1. cubic BiF3, starting from the Fm-3m structure: DFT (PBEsol) volume 12 Å³/atom; vs experimental value: volume = 12.09 Å³/atom (295 K, diffraction)
2. argutite (GeO2), (001) plane strained biaxially by +2%: DFT (PBE) volume 10 Å³/atom; vs experimental value: unstrained GeO2 (P42/mnm): volume = 9.21 Å³/atom (diffraction)
3. Y2Ti2O5Te2 (space group #139), at 4 GPa: DFT (PBEsol) volume 16 Å³/atom
4. ordered In0.5Ga0.5Te (space group #23), (010) plane strained biaxially by +1%: PET-OMat-S (machine-learned potential) volume 32 Å³/atom
5. AcBr3 (space group #176): PET-OMat-S (machine-learned potential) volume 35 Å³/atom; vs experimental value: volume = 33.06 Å³/atom (diffraction)
6. FeNbO4 (space group #65), alternating spin-up and spin-down (001) planes: DFT (PBEsol) volume 11 Å³/atom; vs experimental value: FeNbO4 (P2/c): volume = 10.82 Å³/atom (diffraction)
7. ordered W0.5Mo0.5S1.5Se0.5 (space group #156), (0001) plane strained biaxially by -0.75%: GFN1-xTB (tight binding) (remark: doubtful: it relaxed to a cell whose proportions differ from the given one's by over 8%) volume 17 Å³/atom
8. Tl6VNbO8 (space group Amm2), +1.6% biaxial strain in the (001) plane: PET-OMAD-S (machine-learned potential) volume 20 Å³/atom
9. Ru4Ge3C (space group R3): revTPSS volume 13 Å³/atom
10. LuAlZr2O7 (space group Imma): DFT (PBEsol) volume 12 Å³/atom
11. SrPbHf2O6 (space group Pmm2): MACE-MPA-0 (machine-learned potential) volume 14 Å³/atom
12. Sc3AlN4 (space group Pmmm): MACE-MPA-0 (machine-learned potential) volume 11 Å³/atom
13. B2 AlRu (space group #221): DFT (PBEsol) volume 13 Å³/atom; vs experimental value: volume = 13.39 Å³/atom (diffraction)
14. NaNbO3 (space group #33), (001) plane strained biaxially by +1.5%: DFT-LDA volume 12 Å³/atom; vs experimental value: unstrained NaNbO3 (Pbcm): volume = 11.88 Å³/atom (diffraction)
15. MoSe2 (space group #11): rev-vdW-DF2 volume 21 Å³/atom
16. Ti3MoN2 (space group Imm2), -2% biaxial strain in the (001) plane: DFT (PBE) volume 12 Å³/atom
17. ordered Hf0.25Zr0.5Ti0.25S2 (space group #115): PBEsol+U volume 20 Å³/atom
18. Re3MoO12 (space group #123): DFT (PBEsol) volume 13 Å³/atom
19. rock-salt YAs: TPSS volume 25 Å³/atom; vs experimental value: volume = 24.21 Å³/atom (diffraction)
20. L12 AgPt3, -1.5% uniaxial strain parallel to [001]: r2SCAN meta-GGA volume 16 Å³/atom; vs experimental value: unstrained AgPt3 (Pm-3m): volume = 14.83 Å³/atom (diffraction)
21. PtCd2 (space group #225): MACE-MPA-0 (machine-learned potential) volume 22 Å³/atom
22. Al8NAs4Sb3 (space group #156), at 1.5 GPa: PET-OMat-S (machine-learned potential) volume 24 Å³/atom
23. ordered InSb0.2As0.8 (space group #119): r2SCAN meta-GGA volume 30 Å³/atom
24. ordered CuIn0.5Ga0.5O2 (space group #164): DFT (PBE) volume 13 Å³/atom